[WC] SiC (Cm, no. 8) (remark: doubtful: it includes the strain energy of another functional's geometry): formation energy = 0.2 eV per atom [experiment: SiC (phase not stated): formation enthalpy -65.3 kJ/mol (298 K, marked uncertain)]
[PBEsol+D3(BJ)] Al2Se2ClBr (Pmm2, no. 25) (remark: doubtful): hole effective mass m_h* harmonically averaged over directions = 0.453 mₑ
[GGA-PBEsol] GaAl3B2N6 (P3m1, no. 156) (remark: doubtful: it includes the strain energy of another functional's geometry): formation energy = -1.0 eV per atom
[PBE0@PBE] CdZnSSe (Pmm2, no. 25): computed minimum direct band gap = 2.499 eV [experiment: Cd0.5Zn0.5S0.5Se0.5 (wurtzite, P63mc): band gap 2.43 eV (film, 300 K, optical transmission)]
[PBE+D3(BJ)] VSSe (P-6m2): average volume per atom = 18 Å³/atom
[PBE+D3] Al2B3N4P (Imm2, no. 44), under +2.25% shear between [001] and [100]: m_e* = 0.52 mₑ
[vdW-DF-C09] Fe2PdNi (P4/mmm, no. 123), +3% biaxial (001) strain at constant perpendicular cell length (remark: doubtful): mean Fermi velocity ⟨v_F⟩ = 4.473 10⁵ m/s
[GGA-PBEsol] Si3Ge2Sn (Imm2, no. 44), under uniaxial strain of -1.6% in the [100] direction: strain energy = 2.444 meV/atom, uniaxial stress σ (positive in tension) = -2.080 GPa